{"formula": "Bi2ScAlO6", "sg": "No. 123", "case": "at 6 GPa", "xc": "PBEsol", "volume [Å³ per atom]": 11.5}
{"formula": "A15 V3Ge", "sg": "Pm-3n", "case": "-3% biaxial strain in the (001) plane", "lab value": "unstrained V3Ge (Pm-3n): volume 13.48 Å³/atom (diffraction)", "xc": "LDA", "volume [Å³ per atom]": 12.3}
{"formula": "KScPb2O6", "sg": "Amm2", "case": "at 4 GPa", "xc": "PW91", "volume [Å³ per atom]": 15.5}
{"formula": "Nb3TiN4", "sg": "No. 187", "case": "-3% biaxial strain in the (0001) plane", "xc": "PBE", "volume [Å³ per atom]": 10.1}
{"formula": "Cs5SrCaP3", "sg": "No. 119", "xc": "PBE", "volume [Å³ per atom]": 39.2}
{"formula": "A15 Ti3Sb", "case": "-1% uniaxial strain along [110]", "lab value": "unstrained Ti3Sb (Pm-3n): volume 17.76 Å³/atom (diffraction)", "xc": "PBE", "volume [Å³ per atom]": 17.8}
{"formula": "ordered Si0.5Ge0.125Sn0.375", "sg": "No. 160", "case": "-0.8% biaxial strain in the (0001) plane", "xc": "PBEsol", "volume [Å³ per atom]": 25.0}
{"formula": "21R-carborundum", "sg": "No. 160", "case": "+1.5% uniaxial strain along [1-100]", "lab value": "unstrained SiC (P3m1): volume 10.34 Å³/atom (diffraction)", "xc": "Tersoff (force field)", "volume [Å³ per atom]": 10.2}
{"formula": "InAlO3", "sg": "No. 155", "xc": "revPBE+D3(BJ)", "volume [Å³ per atom]": 10.7}
{"formula": "LaYLu2O6", "sg": "No. 6", "case": "-2% uniaxial strain along [100]", "xc": "PET-OMAD-S (machine-learned potential)", "volume [Å³ per atom]": 13.8}
{"formula": "TaVN2", "sg": "Pmm2", "xc": "PET-OMat-S (machine-learned potential)", "volume [Å³ per atom]": 9.8}
{"formula": "rock-salt silver monochloride", "sg": "No. 225", "lab value": "volume 21.33 Å³/atom (diffraction)", "xc": "r²SCAN", "volume [Å³ per atom]": 21.3}